Simulation summary

Formula  Space group  System  expt.  Functional  Remark  Result
−0.5% strained surface of F–Si–Si(O)(O)–H dimers  -  -  -  Quantum ESPRESSO (PBE, equivalent core)  -  ΔBE(Si 2p, right atom) 2.39 eV
YCBr  C2/m  -  -  r²SCAN+rVV10  -  energy per unit area required to peel a layer from the bulk 14.1 meV/Å^2
Y3ThN4  R-3m  -  -  GGA-PBE  -  mean atomic volume 15.5 A^3/atom
HfS3  P21/m  -  optical gap 2.8 eV (ZrSe3 type, optical absorption)  HSE  -  calculated band gap Eg 1.97 eV
Pd2MnIn  Fm-3m  (111) surface  -  RPBE  -  O adsorption energy (RPBE) 0.54 eV; DFT-RPBE CO adsorption energy -0.91 eV; ΔE_O* − ΔE_CO* from RPBE 1.46 eV
zirconium nitride bromide  Pmmn  -  volume 21.37 Å³/atom (diffraction)  r²SCAN+D4  -  mean atomic volume 21.8 A^3/atom
Tl3TaTe2Se2  Fmm2  -  -  HSE06+D3  -  mean atomic volume 32.7 A^3/atom
SmIrSi  I41md  (112) surface  -  RPBE  -  dissociative adsorption barrier of gas-phase N2 (RPBE) 1.36 eV; activation barrier Ea for N2(ads) dissociation calculated with the RPBE functional 1.61 eV; N2 dissociation TS energy (RPBE) 1.36 eV; DFT-RPBE adsorption energy Ead of molecularly adsorbed N2 -0.25 eV
BaIn2Te4  Cccm  -  -  r²SCAN+rVV10  -  mean atomic volume 37.8 A^3/atom
beryllium oxide  Pbam  -  BeO (P63mc): cohesive energy 6.063 eV per atom (enthalpy of atomization); BeO (α, P63mc): density 3.01 g/cm³  r²SCAN+rVV10  -  mass per unit volume 3.00 g/cc; cohesive energy Ec 6.37 eV per atom
zirconium nitride chloride  P4/nmm  -  -  r²SCAN+D4  -  barrier height for layer gliding 2.48 meV/Å^2; sliding energy barrier (higher value if there are two interlayer gaps) 2.48 meV/Å^2
Mg3O2(OH)2  R-3m  -  -  r²SCAN  -  mean atomic volume 8.5 A^3/atom
Ni12Sn3Te2  Cmmm  -  -  r²SCAN  -  total magnetic moment per atom 0.00 μB per atom
C49 zirconium disilicide  -  -  formation enthalpy -159.4 kJ/mol, or -0.5507 eV/atom (orthorhombic, 298 K)  r²SCAN+rVV10  -  formation enthalpy -0.68 eV per atom
CeThN3H  P3m1  -  -  r²SCAN+rVV10  -  calculated smallest direct band-gap energy Eg,dir 1.33 eV
La2H2Se  P-3m1  face: (0 0 1)  -  r²SCAN, with faces that a learned potential relaxed and DFT didn't  -  energy of formation of a 5 nm nanocrystal based on surface slabs optimised with an ML potential instead of DFT -1.206 eV per atom
GaP subjected to +0.6% strain with Mg impurities at a density of 1×10¹³ cm⁻³  -  -  -  VASP (PBEsol)  -  binding energy Eb 42.7 meV; root-mean-square radius √⟨r²⟩ 2.61 nm
MgGaIO6  P312  -  -  r²SCAN+rVV10  -  mass per unit volume 5.70 g/cc; energy relative to competing phases 106 meV per atom; cohesive energy Ec 3.99 eV per atom
Ru(0001) with a top layer of Os3Re and a subsurface layer of Re (400 °C, 100 Pa)  -  -  -  VASP (RPBE)  counted from water less hydrogen  ΔE_O -0.39 eV
BaGd2CoO5  Immm  -  volume 14.26 Å³/atom (diffraction)  r²SCAN+U  -  mean atomic volume 14.3 A^3/atom
Hf15NbNi16Sn16  I-43m  -  -  r²SCAN  -  mass per unit volume 10.42 g/cc; energy relative to competing phases 1 meV per atom; cohesive energy Ec 5.42 eV per atom; DOS(EF) 0.14 per eV per atom
KBaCaPt  P3m1  -  -  r²SCAN  -  total magnetic moment per atom 0.00 μB per atom
Y2PBr2  P-3m1  -  -  vdW-DF3-opt2  -  energy per unit area required to peel a layer from the bulk 15.0 meV/Å^2
YBiCl6  Amm2  -  -  r²SCAN+rVV10  -  total magnetic moment per atom 0.00 μB per atom
knock-on displacement of Tl in GaSb at a strain of +2.5%  -  -  -  PBEsol with the dimer method  -  recombination barrier 0.433 eV
SnGeO3  R-3  -  -  r²SCAN  -  r2SCAN-calculated ε_inf 4.50
Sc3Re  Fm-3m  (311)-oriented surface  -  GGA-PBE  -  surface formation energy 0.80 J/m^2
cubic sodium molybdate  -  -  optical gap 4.57 eV (absorption edge from [F(R)hv]^2 plot, UV-Vis diffuse reflectance)  G₀W₀@r²SCAN  -  lowest direct Eg^QP (G0W0 from r2SCAN) 7.51 eV; difference between the direct and fundamental band gaps (G0W0 from r2SCAN) 0.04 eV
EuHfP2  R-3m  (0001)-oriented surface  -  r²SCAN  -  EFS(CH4 dissociation, adjacent fragments, r²SCAN) -0.98 eV
TaAsS2  R-3m  -  -  r²SCAN+rVV10  -  mass per unit volume 6.39 g/cc; energy relative to competing phases 22 meV per atom; cohesive energy Ec 5.27 eV per atom; DOS(EF) 0.53 per eV per atom
sodium metaborate  I-42d  -  -  r²SCAN+U ΔSCF  -  Eu²⁺ Stokes shift 0.14 eV
Cs3Cu4Se4  P2/m  -  -  GGA-PBE  -  formation enthalpy -0.62 eV per atom